First-principles data

GeSiP2O [Cc] by PBEsol → bulk modulus 33 GPa
CaSrS2 [P4/mmm] by PBEsol → bulk modulus 57 GPa
ZrBaTe3 [Pnma] by PET-OMAD-S (machine-learned potential) → bulk modulus 37 GPa
Co4IrSi10 [I4/mmm] by GFN1-xTB (tight binding) → bulk modulus 167 GPa
Sn2CGe [R3m] by PET-MAD-S 1.6 (machine-learned potential) → bulk modulus 71 GPa
GaSc5N6 [P-6m2] by MACE-MPA-0+D3(BJ) (machine-learned potential) → bulk modulus 164 GPa
PtNiCu6 [P4/mmm] by PET-OMat-S (machine-learned potential) → bulk modulus 164 GPa
RhCoRu [I4mm] by PET-OMat-S (machine-learned potential) → bulk modulus 216 GPa
Nb3Ta2N5 [Cm] by PET-MAD-S 1.6 (machine-learned potential) → bulk modulus 280 GPa
Ga2Sc3N5 [C2/m] by PBE → bulk modulus 194 GPa
rock salt VN by PBE → bulk modulus 315 GPa; vs experiment: VN (B1, Fm-3m): bulk modulus 268 GPa (film on MgO substrate)
hcp Ag [P6_3/mmc] by PET-OMat-S (machine-learned potential) → bulk modulus 87 GPa; vs experiment: Ag (Fm-3m): bulk modulus 103.8 GPa (300 K, adiabatic)
NiSi2 [Fm-3m] by PET-OMAD-S (machine-learned potential) → bulk modulus 155 GPa
InScY2N4 [R3m] by PET-MAD-S 1.6+D3(BJ) (machine-learned potential) → bulk modulus 170 GPa
PdCoPt [P3m1] by EAM (force field) → bulk modulus 239 GPa
AlInMgO4 [R3m] by SevenNet-l3i5 (machine-learned potential) → bulk modulus 151 GPa